Simulation summary

compound	symmetry	case	theory	remark	mean atomic volume [Å^3/atom]	measured
Ba2TiSnO6	P4/mmm	+1% [001] uniaxial strain	DFT-PBE	-	13.9	-
Ru2CoPtSi8	R-3m	-	DFT-PBE	-	14.9	-
ordered Ge0.25Si0.75O2	C2	-	rigid-ion Morse (force field)	-	14.5	-
cubic Laves phase LaPt2	-	-	PET-MAD-S 1.6 (machine-learned potential)	-	20.0	volume = 19.58 Å³/atom (diffraction)
1T-platinum ditelluride	-	-	rev-vdW-DF2	-	25.1	volume = 24.43 Å³/atom (diffraction)
HfCrO5	Pm	-	MACE-MPA-0 (machine-learned potential)	doubtful: it relaxed to a cell whose proportions differ from the given one's by over 8%	13.2	-
Mn4FeNi5	P4/mmm	-	DFT-PBE	-	12.3	-
SnZnO2	Pm	at 4 GPa	DFT (LDA)	-	13.5	-
ordered MgSn0.5Si0.5O3	R3	+1.5% (0001) biaxial strain	PBEsol+D3(BJ)	-	10.0	-
ordered Sn0.5Ge0.5	P6_3/mmc	at 4.5 GPa	DFT-PBE	-	23.0	-
Pb2TiTaO6	P4/mmm	+1.6% [110] uniaxial strain	DFT-PBEsol	-	12.7	-
HfVO4	I4_1md	-	SevenNet-0 (machine-learned potential)	-	11.6	-
Pb4BeS4Se	Cm	-	DFT-PBEsol	-	25.1	-
Ta3Nb3CN2	P3m1	-1.5% (0001) biaxial strain	DFT-PBEsol	-	13.2	-
Ru2HgSi	P4/mmm	-2.4% [110] uniaxial strain	DFT-PBEsol	-	14.4	-
ordered Si0.5Ge0.5	P6_3/mmc	-1.2% [11-20] uniaxial strain	DFT-PBEsol	-	21.3	-